First-principles data

Q: What does r2SCAN meta-GGA give for ReWTi3 in #160?
A: The density is 10.72 g/cm³, the cohesive energy is 6.13 eV/atom and the states at Fermi level is 0.93 per eV per atom.

Q: What does r2SCAN meta-GGA give for Rh30Sc6Ge19 in #174?
A: The formation energy is -0.7 eV/atom.

Task: estimate the Boltzmann equation in PET-MAD, on a structure that the potential relaxed and DFT didn't result for PtCdO3 in #63 (temperature: 300).
Answer: mean lattice thermal conductivity at 300 K by the Boltzmann equation in a learned potential 14.47 W/(m K), lattice thermal conductivity in its best direction at 300 K by the Boltzmann equation in a learned potential 25.55 W/(m K), lattice thermal conductivity in its worst direction at 300 K by the Boltzmann equation in a learned potential 4.80 W/(m K), ratio of the best direction's lattice thermal conductivity to the worst's at 300 K by the Boltzmann equation in a learned potential 5.33, mean lattice thermal conductivity with one isotope of each element at 300 K by the Boltzmann equation in a learned potential 14.75 W/(m K) and mean width of the phonons, as a share of their frequency, at 300 K by the Boltzmann equation in a learned potential 1.0 %

Q: What does r²SCAN+rVV10 give for HgScO2 in R-3m?
A: The least plasma energy over polarisations is 2.95 eV, the share of sunlight that a flat surface absorbs is 68 %, the plasmonic quality −ε1/ε2 at 633 nm is 0.00, the reflectance at 633 nm is 14 % and the contrast of the reflectance between polarisations at 633 nm is 7 points.

Task: estimate the r2SCAN meta-GGA result for AuSbTe in #29.
Answer: magnetic moment 0.0 μB/atom

Task: estimate the DFT (PBEsol) result for Nb2InNCl2 in #164 (wavelength: 633, thickness: 10).
Answer: least plasma energy over polarisations 0.52 eV, reflectance at 633 nm 52 %, plasmonic quality −ε1/ε2 at 633 nm 0.09, lightness L* 75, redness a* 3 and yellowness b* 2

Q: What does r²SCAN+rVV10 give for Hf2N2Se in #71?
A: The magnetic moment is 0.0 μB/atom.

Q: What does r2SCAN meta-GGA give for PbGaBeAu2 in #129?
A: The volume is 19 Å³/atom.

Q: What does r²SCAN+U, at 0 K, by one route give for MnK2Br2F4 in #12?
A: The spontaneous polarisation is 0.0 μC/cm².

Task: estimate the r2SCAN meta-GGA result for Ba2SiAs4 in #122.
Answer: volume 29 Å³/atom

Q: What does r2SCAN meta-GGA give for InAuMg in #216?
A: The volume is 22 Å³/atom.

Task: estimate the r2SCAN meta-GGA result for antifluorite Rb2O in Fm-3m.
Answer: electron effective mass 0.37 m_e

Task: estimate the DFT (PBE) result for LaB2C4 in #65.
Answer: volume 12 Å³/atom

Q: What does r²SCAN+rVV10 give for BaNiN in P42/mmc?
A: The formation energy is -0.6 eV/atom.

Task: estimate the r²SCAN+rVV10 result for Zn2Ba2Sb3 in #139.
Answer: density 6.05 g/cm³, energy above competing phases 108 meV/atom, cohesive energy 3.05 eV/atom and states at Fermi level 0.41 per eV per atom

Q: What does HSE06 hybrid DFT give for Ta3Li4Na5S12 in #121?
A: The calculated band gap is 3.6 eV.

Q: What does r2SCAN meta-GGA give for Cu2CsBr3 in #63 (remark: without LO-TO splitting)?
A: The highest zone-center phonon is 183 cm-1.

Task: estimate the r2SCAN meta-GGA result for CaN2 in Immm.
Answer: formation energy -0.6 eV/atom

Q: What does DD-r²SCANH with spin-orbit coupling give for MoNa3O3F3 in #146?
A: The excess of the least direct gap over the band gap by DD-r2SCANH is 0.14 eV.

Task: estimate the r2SCAN meta-GGA result for CoZrLiH5 in #44.
Answer: formation energy -0.4 eV/atom

Task: estimate the HSE06 hybrid DFT result for In2ZrB2O6 in #148.
Answer: formation energy -2.3 eV/atom

Task: estimate the r²SCAN, from the Fermi surface result for Zr2Ga3 in Fdd2.
Answer: mean plasma frequency 3.31 eV

Q: What does DFT (PBEsol) give for Al2Tc2Ti in #139?
A: The density is 6.90 g/cm³ and the states at Fermi level is 0.96 per eV per atom.

Q: What does BEEF-vdW give for PbCdYb in #187?
A: The formation energy is -0.3 eV/atom.

Q: What does HSE06 hybrid DFT give for cubic potassium tantalate?
A: The calculated least direct gap is 4.24 eV, the density is 7.03 g/cm³ and the energy above competing phases is -67 meV/atom.
In the lab, it shows a smallest direct gap of 4.15 eV (295 K, spectroscopic ellipsometry) and a density of 7.022 g/cm³ (cubic perovskite, calculated from crystal structure).

Task: estimate the r2SCAN meta-GGA result for Cd2Pd2Sr in #139.
Answer: width of the hyperbolic range of photon energy 0.00 eV, chroma C* 8, lightness L* 82, redness a* 1, yellowness b* 8 and least plasma energy over polarisations 4.33 eV

Q: What does r2SCAN meta-GGA give for Cd2Cs in #63?
A: The volume is 36 Å³/atom.

Q: What does r2SCAN meta-GGA give for Nb3Ca2TlO10 in #14 (remark: or more)?
A: The electron mass in the heaviest direction is 50 mₑ.

Task: estimate the r²SCAN+rVV10, averaged at 300 K result for 2H-tungsten ditelluride in #194.
Answer: mean hole mass 0.69 mₑ

Task: estimate the r2SCAN meta-GGA result for NaPb6S7 in R-3.
Answer: formation energy -0.7 eV/atom

Q: What does r2SCAN meta-GGA give for Zn2Cu2NiCa in #38?
A: The resistivity at 300 K of a square wire 8 nm wide in r2SCAN is 13.4 μΩ cm.

Task: estimate the r²SCAN+rVV10 result for SrPb3GeSe5 in R3m.
Answer: density-of-states mass of the electrons 0.29 mₑ, electron mass in the lightest direction 0.21 mₑ, electron mass in the heaviest direction 0.87 mₑ, electrons' distance to the next band at their edge 0.86 eV, density-of-states mass of the holes 0.34 mₑ and hole mass in the lightest direction 0.23 mₑ